Simulation summary

Hf2Mg2Ti [#139]; PBEsol; bulk elastic modulus 71 GPa
alpha-cristobalite O2Si [#92], +2% biaxial strain in the (110) plane; HSE06; calculated bandgap 7.31 eV [lab value: unstrained O2Si (phase not stated): band gap 8.6 eV]
Ga5N3P2 [#160]; TM (remark: doubtful: it includes the strain energy of another functional's geometry); formation energy -0.24 eV atom⁻¹
La2O5Se [#39]; rVV10; volume per atom 17.0 Å³/atom
CdS4Te2Zn5 [#8]; r²SCAN (remark: doubtful); hole effective mass m_h* harmonically averaged over directions 0.554 m_0
wurtzite AsIn, +2% uniaxial strain along [11-20], other dimensions held; r²SCAN (remark: without LO-TO splitting); highest-frequency Γ mode without LO–TO splitting 206 cm-1 [lab value: AsIn (P63mc): highest zone-centre phonon 217.2 cm⁻¹ (nanostructure, 78 K, Raman scattering)]
Ag7Ir [#225], -1.5% biaxial strain in the (001) plane; CHGNet 0.3.0 (machine-learned potential); lowest zone-center optical phonon frequency (negative if imaginary) 45.85 cm-1
MgSSeTeZn2 [#8]; OFR2; effective mass of electrons 0.15 m_0
GaMgNi2 [#123], on the lattice of MgPd2Ga; SevenNet-l3i5 (machine-learned potential); lowest zone-center optical phonon frequency (negative if imaginary) 50.98 cm-1
PtRb2 [#225]; LAK (remark: doubtful); hole effective mass m_h* harmonically averaged over directions 7.448 m_0
AlBi3Ga3P [#25]; r²SCAN (remark: without LO-TO splitting); highest-frequency Γ mode without LO–TO splitting 345 cm-1
Ge5SSe2Te2 [I4mm]; HSE06; density 5.540 g/cm^3; mean distance to the closest neighbouring atom 2.603 Å; lattice parameter along the a axis 4.070 Å; lattice constant c 29.25 Å; Ge-site bond length averaged over the 6 nearest neighbours 2.907 Å